LaZnSbS (space group P4/nmm), -4.5% biaxial strain in the (100) plane, other dimensions held by r²SCAN -> average DOS within approximately ±0.2 eV of the Fermi level 0.092 states/eV per atom, strain energy 33.39 meV atom⁻¹, average in-plane normal stress (+ tensile, − compressive) -5.205 GPa
rock-salt CoO by GGA-PBEsol (remark: not the ground state) -> average DOS within approximately ±0.2 eV of the Fermi level 1.994 states/eV per atom, Fermi-surface average of vF 1.379 10⁵ m/s, spin polarization near EF -68.92 %, maximum site-projected spin moment 2.352 Bohr magnetons [experimental value: ordered moment 3.8 μB (for Co, bulk)]
TiCuAl2 (space group R3m) by LDA -> average DOS within approximately ±0.2 eV of the Fermi level 0.579 states/eV per atom
Fe2PtNi5 (space group P4/mmm), [001] axis strained uniaxially by +1% by GGA-PBEsol -> average DOS within approximately ±0.2 eV of the Fermi level 0.808 states/eV per atom, spin polarization near EF -59.67 %, maximum site-projected spin moment 2.914 Bohr magnetons, strain energy 0.656 meV atom⁻¹, applied uniaxial stress (σ > 0 for tension) 1.866 GPa
Pt3Se4S2 (space group R3) by MS2 (remark: doubtful) -> average DOS within approximately ±0.2 eV of the Fermi level 0.108 states/eV per atom
In2BAs3 (space group P3m1), keeping the Ga2BAs3 lattice by LDA -> average DOS within approximately ±0.2 eV of the Fermi level 0.106 states/eV per atom
W4Ag3 (space group Fmm2) by r2SCAN+D3(BJ)-ATM+SOC -> average DOS within approximately ±0.2 eV of the Fermi level 0.525 states/eV per atom
MnP-type NiSi by GGA-PBEsol -> average DOS within approximately ±0.2 eV of the Fermi level 0.286 states/eV per atom
C40 TaSi2 (space group P6_422) by GGA-PBE -> average DOS within approximately ±0.2 eV of the Fermi level 0.332 states/eV per atom
Sb2S2Te (space group I4/mmm) by GGA-PBEsol (remark: doubtful) -> average DOS within approximately ±0.2 eV of the Fermi level 0.134 states/eV per atom
Zn3Sb2 (space group Pn-3m) by SCAN (remark: doubtful) -> average DOS within approximately ±0.2 eV of the Fermi level 0.250 states/eV per atom
CdI2-type FeI2 by GGA-PBE -> average DOS within approximately ±0.2 eV of the Fermi level 1.007 states/eV per atom, Fermi-surface average of vF 1.112 10⁵ m/s, spin polarization near EF -99.32 %, maximum site-projected spin moment 3.400 Bohr magnetons [experimental value: ordered moment 3.7 μB (for Fe)]
Co (space group I4/mmm) by LDA -> average DOS within approximately ±0.2 eV of the Fermi level 1.514 states/eV per atom, Fermi-surface average of vF 3.040 10⁵ m/s, spin polarization near EF -79.29 %, maximum site-projected spin moment 1.736 Bohr magnetons [experimental value: Co (P63/mmc): ordered moment 1.72 μB (for Co, 0 K, neutron diffraction)]
TiN by WC -> average DOS within approximately ±0.2 eV of the Fermi level 0.410 states/eV per atom, Fermi-surface average of vF 7.205 10⁵ m/s
RuIrSi4 (space group R-3m), ε_biax = -0.5% in the (0001) plane by PW91 -> average DOS within approximately ±0.2 eV of the Fermi level 0.547 states/eV per atom
CuAl4 (space group Ccce), at 10 GPa by GGA-PBE -> average DOS within approximately ±0.2 eV of the Fermi level 0.302 states/eV per atom
YGa3Te4 (space group I422) by GGA-PBEsol -> average DOS within approximately ±0.2 eV of the Fermi level 0.387 states/eV per atom
W4Ti (space group R-3m) by LDA -> average DOS within approximately ±0.2 eV of the Fermi level 0.432 states/eV per atom
AuNiIn (space group P6_3/mmc) by LDA (VWN) -> average DOS within approximately ±0.2 eV of the Fermi level 0.439 states/eV per atom
TaSi3C2Ge2 (space group P3m1) by LDA -> average DOS within approximately ±0.2 eV of the Fermi level 0.365 states/eV per atom
TiWO5 (space group Amm2), ε_biax = +1.5% in the (010) plane by LDA (remark: doubtful: the cell's symmetry or starting geometry may have kept it from a lower structure) -> average DOS within approximately ±0.2 eV of the Fermi level 0.092 states/eV per atom
rock-salt TaC by r²SCAN -> average DOS within approximately ±0.2 eV of the Fermi level 0.305 states/eV per atom, Fermi-surface average of vF 9.953 10⁵ m/s
Pt, at a pressure of 12 GPa by GGA-PBEsol -> average DOS within approximately ±0.2 eV of the Fermi level 1.681 states/eV per atom, Fermi-surface average of vF 4.560 10⁵ m/s
TaVRe (space group Imma), [001] axis strained uniaxially by -1% by GGA-PBE -> average DOS within approximately ±0.2 eV of the Fermi level 0.859 states/eV per atom